{"compound": "Ca2CuB2O6", "space_group": "No. 166", "system": "at 12 GPa", "method": "PW91", "magnetic moment per atom [μB/atom]": 0.09}
{"compound": "CdI2-type hafnium(IV) selenide", "system": "+0.75% shear strain between [11-20] and [0001]", "method": "PET-MAD-S 1.6+D3(BJ) (machine-learned potential)", "softest optical mode frequency at q = 0 (negative if unstable) [cm^-1]": 110.3}
{"compound": "KCaLuH6", "space_group": "No. 187", "method": "DFT-PBEsol", "calculated minimum direct energy gap [eV]": 1.984}
{"compound": "cubic CsO4Cl", "system": "+2.4% biaxial strain in the (001) plane", "method": "DFT-PBE", "cell volume per atom [Å3/atom]": 22.8, "measured": "unstrained CsO4Cl (F-43m): volume 21.01 Å³/atom (diffraction)"}
{"compound": "ordered In0.75Ga0.25Se", "space_group": "No. 121", "system": "+0.5% biaxial strain in the (001) plane", "method": "CHGNet 0.3.0 (machine-learned potential)", "cell volume per atom [Å3/atom]": 28.2}
{"compound": "Ba4EuHf4S13", "space_group": "I4/mmm", "method": "PBE+U", "cell volume per atom [Å3/atom]": 25.7}
{"compound": "ZrSi4C4Sn", "space_group": "Imm2", "method": "MACE-MPA-0 (machine-learned potential)", "softest optical mode frequency at q = 0 (negative if unstable) [cm^-1]": -68.00}
{"compound": "EuFe6Sn4Ge2", "space_group": "No. 191", "method": "PBE+U", "calculated gap between occupied and unoccupied bands at the sampled k-points (may overestimate the band gap, reported as 0 below 0.1 eV) [eV]": 0.00}
{"compound": "CeB3C3", "space_group": "No. 160", "method": "DFT-PBE", "remark": "doubtful", "mean density of states in a window of roughly ±0.2 eV centred on EF [states/eV per atom]": 0.523, "spin polarisation of the electronic states near the Fermi level [%]": 38.41, "largest local magnetic moment (spin contribution) [Bohr magnetons]": 0.241}
{"compound": "ordered InGa0.5Al0.5O3", "space_group": "No. 146", "method": "DFT-PBE", "softest optical mode frequency at q = 0 (negative if unstable) [cm^-1]": 134.7, "average electronic part of the relative permittivity": 4.497, "directionally averaged long-wavelength refractive index": 2.121}
{"compound": "CuCoNi2", "space_group": "No. 166", "method": "EAM (force field)", "VRH shear modulus G [GPa]": 74.51, "E_VRH [GPa]": 193.6, "stiffness matrix element C11 [GPa]": 287.3, "stiffness matrix element C12 [GPa]": 111.5, "stiffness matrix element C13 [GPa]": 86.45, "stiffness matrix element C33 [GPa]": 302.1}
{"compound": "K6ZnS4", "space_group": "P63mc", "system": "-0.75% uniaxial strain along [11-20]", "method": "DFT-PBEsol", "lattice constant a [Å]": 9.703, "unit cell dimension c [Å]": 7.594, "ρ_calc [g/cc]": 2.308, "mean NN distance [Å]": 2.791, "min. Zn–1NN distance [Å]": 2.393, "longest center-to-vertex distance in the Zn coordination polyhedron [Å]": 2.403, "measured": "unstrained K6ZnS4 (P63mc): a = 9.779, c = 7.623 Å (powder X-ray diffraction)"}